| Compound | Space group | System | lab value | Theory | V/N [Å³ per atom] |
|---|---|---|---|---|---|
| Hf2NbSiO8 | Cmm2 | - | - | PBE | 11.3 |
| Br1 Mn1 P1 Zn1 | No. 160 | - | - | LDA | 17.9 |
| SiTeO4 | Cmmm | at 10 GPa | - | PBE+D3(BJ) | 10.8 |
| Li1 Rb1 Te2 | No. 194 | under 1.5 GPa pressure | - | PBEsol | 33.6 |
| B20 ruthenium monosilicide | - | under 6 GPa pressure | - | PET-OMat-S (machine-learned potential) | 12.9 |
| B4 Ir5 | No. 194 | +2% (0001) biaxial strain | - | PBEsol | 11.1 |
| rock-salt lutetium monoselenide | - | - | volume 21.67 Å³/atom (diffraction) | PET-OMAD-S (machine-learned potential) | 22.0 |
| Al1 As4 In3 | No. 6 | - | - | PET-OMat-S (machine-learned potential) | 28.0 |
| stannic sulfide | No. 227 | - | - | MACE-MPA-0 (machine-learned potential) | 23.8 |
| Sn3SiO8 | Pmm2 | - | - | MACE-MPA-0 (machine-learned potential) | 11.4 |
| O1 Se1 Ta1 | No. 31 | - | - | PBE | 17.3 |
| N2 O3 Ti3 | No. 8 | -1% (010) biaxial strain | - | r2SCAN | 11.3 |
| Mg1 O6 Sn5 | No. 99 | +2.25% (001) biaxial strain | - | rev-vdW-DF2 | 18.3 |
| Cu1 H2 In1 O2 | No. 115 | under 6 GPa pressure | - | BLYP | 10.9 |
| ferberite (ferrous tungstate) | No. 13 | under uniaxial strain of +1.6% in the [001] direction | unstrained FeWO4 (P2/c): volume 11.31 Å³/atom (diffraction) | PBE | 11.4 |
| Cr1 N3 Ta2 | No. 189 | under 12 GPa pressure | - | LAK | 10.7 |
| bcc metallic silver | - | - | Ag (Fm-3m): volume 17.06 Å³/atom (diffraction) | PBEsol | 16.7 |
| Ni3 Ru3 Sc1 Zr1 | No. 115 | - | - | PET-MAD-S 1.6 (machine-learned potential) | 13.9 |
| C1 N1 Zr2 | No. 12 | - | - | PET-MAD-S 1.6 (machine-learned potential) | 12.6 |
| As1 Ga1 In1 P1 | No. 156 | under uniaxial strain of -1% in the [0001] direction | - | PBE | 24.9 |
| O6 Se1 W1 | No. 191 | - | - | LDA | 13.6 |
| Ga1 In1 P2 | No. 156 | - | - | PET-MAD-S 1.6 (machine-learned potential) | 23.0 |
| TiPt3Si4 | Pm | - | - | PET-OMAD-S (machine-learned potential) | 15.0 |
| Pd2AuAg | C2/m | at 10 GPa | - | EAM (force field) | 14.9 |
| C1 Hf2 Mo2 N1 | No. 65 | +1% (010) biaxial strain | - | MACE-MPA-0 (machine-learned potential) | 14.4 |
| Ba3 S7 Zr2 | No. 139 | -0.8% (001) biaxial strain | unstrained Ba3 S7 Zr2 (I4/mmm): volume 26.55 Å³/atom (295 K, diffraction) | r2SCAN+D3(BJ)-ATM | 26.3 |
| Hf2 N2 O1 Ti1 | No. 139 | under 4 GPa pressure | - | PBEsol | 10.6 |
| HfSnS3Se | P3m1 | +1.2% uniaxial strain along [1-100] | - | rev-vdW-DF2 | 23.5 |
| N11 Na3 V6 | No. 100 | under 12 GPa pressure | - | MACE-MPA-0 (machine-learned potential) | 11.1 |
| B19 TiPt | No. 51 | - | TiPt (Pm-3m): volume 16.26 Å³/atom (diffraction) | EAM (force field) | 16.2 |
| Ba1 Ca1 O6 Ti2 | No. 225 | - | - | r2SCAN | 12.1 |
| Cd2 S1 Se1 | No. 156 | under uniaxial strain of -1.5% in the [0001] direction | - | PBE | 27.8 |